Tm4(Te4O10)(SO4)4 (P-1): theory against experiment

Volume. Calculations give 14.64 Å³/atom with r²SCAN. In the lab it is 14.35 Å³/atom (100 K, diffraction).